Computed values

r2SCAN+rVV10 gives NaTl2PbBr5 (Cmc21) a calculated minimum direct band gap of 2.87 eV and a calculated Eg (with SOC) of 2.43 eV.
DFT-HSE06 predicts that rhombohedral Sc7NiCl12 (#148) has a calculated minimum direct band gap of 1.08 eV.
DFT-HSE06 gives orthorhombic ZnMgNI (#62) a calculated minimum direct band gap of 3.64 eV, a calculated Eg (with SOC) of 3.45 eV and a calculated lowest direct bandgap including spin-orbit interaction of 3.53 eV.
DFT-HSE06 gives rhombohedral ordered Hg0.5Cd0.5Te (#160) a calculated minimum direct band gap of 0.59 eV, a calculated Eg (with SOC) of 0.29 eV and a calculated lowest direct bandgap including spin-orbit interaction of 0.29 eV.
DFT-r2SCAN predicts that trigonal calcium metatantalate (#162) has a calculated minimum direct band gap of 4.77 eV and a calculated Eg (with SOC) of 4.73 eV. Experimentally, CaTa2O6 (phase not stated) has a band gap of 4.0 eV.
DFT-HSE06 predicts that triclinic H2Cl2Br2 (#2) has a calculated minimum direct band gap of 3.69 eV and a calculated Eg (with SOC) of 3.52 eV.
DFT-HSE06 gives tetragonal AgCs2Cl7 (#139) a calculated minimum direct band gap of 1.76 eV and a calculated Eg (with SOC) of 1.65 eV.
DFT-HSE06 gives KCrF3 (P4/mmm) a calculated minimum direct band gap of 3.80 eV.
DFT-HSE06 predicts that Bi2Ga4O9 (Pbam) has a calculated minimum direct band gap of 4.28 eV, a calculated Eg (with SOC) of 4.08 eV and a calculated lowest direct bandgap including spin-orbit interaction of 4.13 eV. When it is measured, the band gap is 2.75 eV (powder).
DFT-HSE06 gives monoclinic In2CaSi2O8 (#14) a calculated minimum direct band gap of 4.65 eV and a calculated Eg (with SOC) of 4.64 eV.
r2SCAN+rVV10 predicts that triclinic C18H17BrO4 (#2) has a calculated minimum direct band gap of 2.24 eV.
DFT-HSE06 gives Na2VO(P2O7) (P21/c) a calculated minimum direct band gap of 4.09 eV.
r2SCAN+U predicts that K2CaNpF8 (I-4m2) has a calculated minimum direct band gap of 2.65 eV and a calculated Eg (with SOC) of 2.39 eV.
r2SCAN+rVV10 gives NaBaSbSe3 (P21/c) a calculated minimum direct band gap of 1.83 eV and a calculated Eg (with SOC) of 1.79 eV.
DFT-HSE06 gives CsGaGeO4 (P63) a calculated minimum direct band gap of 5.24 eV and a calculated Eg (with SOC) of 5.18 eV.
DFT-HSE06 predicts that monoclinic TiZnRbCl6 (#5) has a calculated minimum direct band gap of 2.84 eV.
DFT-HSE06 predicts that CsNaHfO3 (Cmcm) has a calculated minimum direct band gap of 5.55 eV, a calculated Eg (with SOC) of 5.41 eV and a calculated lowest direct bandgap including spin-orbit interaction of 5.55 eV.
DFT-HSE06 gives hexagonal CaSrGe (#189) a calculated minimum direct band gap of 0.21 eV, a calculated Eg (with SOC) of 0.20 eV and a calculated lowest direct bandgap including spin-orbit interaction of 0.20 eV.
DFT-HSE06 predicts that SiBr2Cl2 (C2/c) has a calculated minimum direct band gap of 5.93 eV and a calculated Eg (with SOC) of 5.76 eV.
r2SCAN+rVV10 gives YPSe2S2 (P-1) a calculated minimum direct band gap of 1.92 eV.
DFT-HSE06 predicts that monoclinic Np2CaCl8 (#12) has a calculated minimum direct band gap of 3.54 eV.
DFT-HSE06 predicts that monoclinic InBaSb (#8) has a calculated minimum direct band gap of 0.92 eV, a calculated Eg (with SOC) of 0.46 eV and a calculated lowest direct bandgap including spin-orbit interaction of 0.83 eV.
DFT-HSE06 gives orthorhombic AlBiAg2S4 (#31) a calculated minimum direct band gap of 2.27 eV, a calculated Eg (with SOC) of 1.66 eV and a calculated lowest direct bandgap including spin-orbit interaction of 1.81 eV.
DFT-HSE06 predicts that monoclinic Re3CsSe4Br2 (#14) has a calculated minimum direct band gap of 2.32 eV, a calculated Eg (with SOC) of 2.03 eV and a calculated lowest direct bandgap including spin-orbit interaction of 2.21 eV.